Calculated properties

We ran PBEsol on thulium oxysulfide (Tm2O2S) in P-3m1, #164 and found that its atomic volume is 15.4 A^3/atom. In the lab, Tm2O2S (P-3m1) shows a volume of 15.83 Å³/atom (diffraction).
We ran HSE06 on Co4Ni5In in P4/mmm, #123 (remark: doubtful: the cell isn't fully relaxed) and found that its atomic volume is 12.6 A^3/atom.
We ran r2SCAN on stannic oxide (SnO2) in Pnma, #62 and found that its atomic volume is 11.7 A^3/atom. In the lab, SnO2 (P42/mnm) shows a volume of 11.91 Å³/atom (diffraction).
We ran PBEsol on B2 VRu in Pm-3m, #221 (P4/mmm symmetry prior to optimization) and found that its atomic volume is 13.1 A^3/atom. As measured, VRu (Pm-3m) has a volume of 13.50 Å³/atom (diffraction).
We ran r2SCAN on Rb3NaAu2P2 in Pm, #6 and found that its atomic volume is 29.6 A^3/atom.
When Co2AlSn in P4/mmm, #123 (P4/mmm chemical order, 33% hetero-pairs) is calculated with PET-OMat-S (machine-learned potential), the atomic volume is 13.6 A^3/atom.
When GeClF3 in Cmc21, #36 (under 3 GPa pressure) is calculated with LDA, the atomic volume is 14.5 A^3/atom.
When C4H9NO2Se in P-1, #2 is calculated with rVV10, the atomic volume is 9.0 A^3/atom.
When Ag2CoSnS4 in I-4, #82 is calculated with r2SCAN, the atomic volume is 22.5 A^3/atom.
When Sr2Pt3AuGa4 in P-4m2, #115 is calculated with r2SCAN, the atomic volume is 20.2 A^3/atom.
When Zr6RuGa2 in P-62m, #189 is calculated with HSE06, the atomic volume is 20.2 A^3/atom.
When ScIn2S4 in R-3m is calculated with rev-vdW-DF2, the atomic volume is 24.2 A^3/atom.